{"compound": "LiGaAs2O7", "space_group": "C2", "method": "r2SCAN", "a [angstrom]": 6.657, "b [angstrom]": 8.191, "lattice constant c [angstrom]": 4.703, "experiment": "a = 6.638, b = 8.181, c = 4.696 Å (single crystal, 293 K, single-crystal X-ray diffraction, on the paper's own axes)"}
{"compound": "MgAuIn", "space_group": "F-43m", "method": "r2SCAN", "a [angstrom]": 6.450, "volumetric mass density [g cm⁻³]": 8.319, "mean distance to the closest neighbouring atom [angstrom]": 2.793, "smallest interatomic separation [angstrom]": 2.793}
{"compound": "PdCu4", "space_group": "C2/m", "method": "r2SCAN", "a [angstrom]": 8.146, "b [angstrom]": 3.668, "lattice constant c [angstrom]": 5.763, "volumetric mass density [g cm⁻³]": 9.815, "mean distance to the closest neighbouring atom [angstrom]": 2.530, "conventional-cell β [deg]": 134.9}
{"compound": "W3MoCrN5", "space_group": "P3m1", "method": "r2SCAN", "a [angstrom]": 2.834, "lattice constant c [angstrom]": 14.05}
{"compound": "Zr3In2Al", "space_group": "P4/mmm", "method": "r2SCAN", "a [angstrom]": 3.110, "lattice constant c [angstrom]": 13.05, "volumetric mass density [g cm⁻³]": 6.974, "mean distance to the closest neighbouring atom [angstrom]": 3.041, "mean nearest-neighbour (NN) distance of aluminum for a coordination number of 12 [angstrom]": 3.018}
{"compound": "Ta3V2C5", "space_group": "C2/m", "method": "r2SCAN", "a [angstrom]": 10.24, "b [angstrom]": 3.083, "lattice constant c [angstrom]": 7.564}
{"compound": "Ca2Ni2Ga3", "space_group": "C2/m", "method": "r2SCAN", "a [angstrom]": 10.38, "b [angstrom]": 3.970, "lattice constant c [angstrom]": 7.124, "volumetric mass density [g cm⁻³]": 5.295, "mean distance to the closest neighbouring atom [angstrom]": 2.545, "conventional-cell β [deg]": 119.7}
{"compound": "SnSi2Ge3", "space_group": "P2_1", "method": "r2SCAN", "a [angstrom]": 4.030, "b [angstrom]": 6.651, "lattice constant c [angstrom]": 10.73}
{"compound": "Hf3Ru2Ir", "space_group": "P4/mmm", "method": "r2SCAN", "a [angstrom]": 3.268, "lattice constant c [angstrom]": 9.573, "volumetric mass density [g cm⁻³]": 15.11, "mean distance to the closest neighbouring atom [angstrom]": 2.806, "smallest interatomic separation [angstrom]": 2.804}
{"compound": "In4AlP4Sb", "space_group": "I-4m2", "method": "r2SCAN", "a [angstrom]": 4.200, "lattice constant c [angstrom]": 29.76}
{"compound": "chalcopyrite AgInTe2", "method": "r2SCAN", "remark": "doubtful: the k-mesh, or the interpolation on it, may be too coarse", "a [angstrom]": 6.554, "lattice constant c [angstrom]": 12.72, "experiment": "a = 6.443, c = 12.636 Å"}
{"compound": "NbRh", "space_group": "P4/mmm", "system": "Na at the Rh position, 1 out of 16", "method": "r2SCAN", "a [angstrom]": 2.869, "lattice constant c [angstrom]": 3.849, "mean dopant–neighbour distance over the 12 closest atoms [angstrom]": 2.902, "volume change per atom [%]": 1.320}
{"compound": "NbWIr6", "space_group": "P-6m2", "method": "r2SCAN", "a [angstrom]": 5.527, "lattice constant c [angstrom]": 4.421}
{"compound": "BaGaP2O8", "space_group": "P-3", "system": "C substituting for P, 1 in 6", "method": "r2SCAN", "a [angstrom]": 4.908, "lattice constant c [angstrom]": 7.507, "mean dopant–neighbour distance over the 4 closest atoms [angstrom]": 1.364, "volume change per atom [%]": -1.510}
{"compound": "Nb3W4Mo", "space_group": "P4mm", "method": "r2SCAN", "a [angstrom]": 3.199, "lattice constant c [angstrom]": 12.95, "volumetric mass density [g cm⁻³]": 13.91, "mean distance to the closest neighbouring atom [angstrom]": 2.770, "smallest interatomic separation [angstrom]": 2.747}
{"compound": "Ba3GeO5", "space_group": "P-43m", "system": "In substituting for Ge, 1 in 4", "method": "r2SCAN", "a [angstrom]": 5.600, "mean dopant–neighbour distance over the 4 closest atoms [angstrom]": 2.047, "volume change per atom [%]": 1.664}